* Al2IrCo (space group P4/mmm): LDA calculated bandgap 0.00 eV
* cubic perovskite PbCsI3: GGA-PBEsol V/N 49.0 Å^3/atom; vs measured: PbCsI3 (Pnma): volume = 44.51 Å³/atom (295 K, diffraction)
* GaAl3O6 (space group R3): RPBE calculated minimum direct band gap 4.670 eV; vs measured: GaAl3O6 (alloy, R-3c): band gap = 7.88 eV (film, XPS energy-loss onset)
* Nb3TaN4 (space group C2), C2 order with 50% unlike pairs: SCAN mean density of states in a window of roughly ±0.4 eV centred on EF 0.091 states/eV per atom